Sr3Rh4Ga4 (I-43m) by DFT (r2SCAN) -> formation energy -0.70 eV/atom
AgCd2GaS4 (I-42m, No. 121) by hybrid DFT (HSE06) -> theoretical least direct gap 2.09 eV, theoretical band gap with spin-orbit coupling 2.09 eV, density 4.66 g/cm³, energy above competing phases 0 meV/atom; vs measured: AgCd2GaS4 (orthorhombic): density = 4.7557 g/cm³ (from X-ray cell); AgCd2GaS4 (orthorhombic, Pmn21): optical gap = 2.15 eV (300 K); AgCd2GaS4 (Pmn21): band gap = 2.28 eV (single crystal, 297 K, optical absorption edge)